Simulation summary

When the trigonal CdGeN2(11-20) surface (space group P3m1) (6.6 Å thick layer) is calculated with DFT-PBEsol, the ionization potential is 5.2 eV. When a sheet of rhombohedral Sb2Te3 (space group R-3m) (2 layers) is calculated with PBE+D3(BJ), the ionization potential is 4.6 eV. When a nanosheet of orpiment (As2S3) (space group P2_1/c) (number of layers: 2) is calculated with HSE06@PBE, the ionization potential is 6.4 eV. We ran DFT-r2SCAN on the hexagonal O3W(11-20) surface (space group P6/mmm) (8.7 Å thick layer) and found that its ionization potential is 7.2 eV. We ran DFT-r2SCAN on a nanosheet of CdCl6Ti and found that its ionization potential is 8.2 eV. When the (100) surface of GaAl2N2As (space group P21) (15.5 Å film) is calculated with HSE06@PBE, the ionization potential is 6.0 eV. We ran DFT-PBE on the monoclinic AlAs2B3P2(010) surface (space group Cm) (6.8 Å thick layer) and found that its ionization potential is 5.2 eV. When the (110) surface of chalcopyrite CuInSe2 (space group I-42d) (12.2 Å film) is calculated with PBE+D3(BJ), the ionization potential is 4.9 eV. Measurements on CuInSe2 (I-42d) find an ionisation energy of 5.65 eV (single crystal, (011) face, photoelectron spectroscopy). When the diamond-cubic Ge(111) surface (16.6 Å thick hydrogen-passivated film) is calculated with DFT (LDA), the ionization potential is 3.9 eV. We ran DFT-PBE on a nanosheet of Bi2La2O2S3Se (remark: doubtful) and found that its ionization potential is 5.4 eV. When the zincblende HgSe(110) surface (space group F-43m) (4.3 Å thick layer) is calculated with DFT (LDA), the ionization potential is 5.6 eV. Measurements on HgSe (F-43m) find an ionisation energy of 5.8 eV (photoelectric threshold). When the tetragonal Pb2SSe(100) surface (space group P4/nmm) (6.4 Å thick layer) is calculated with HSE06@PBE, the ionization potential is 4.9 eV. When the monoclinic Ag2CO3(001) surface (9.8 Å thick layer) is calculated with DFT-PBE, the ionization potential is 6.2 eV. When a nanosheet of Janus PtSSe (number of layers: 2) is calculated with PBE+D3(BJ) (remark: doubtful), the ionization potential is 4.6 eV. We ran HSE06@PBE on the orthorhombic AlAs5Ga4(100) surface (space group Imm2) (8.1 Å thick layer) and found that its ionization potential is 5.4 eV. When the tetragonal S4TeZn5(100) surface (space group I-4m2) (7.8 Å thick layer) is calculated with DFT-r2SCAN, the ionization potential is 5.3 eV.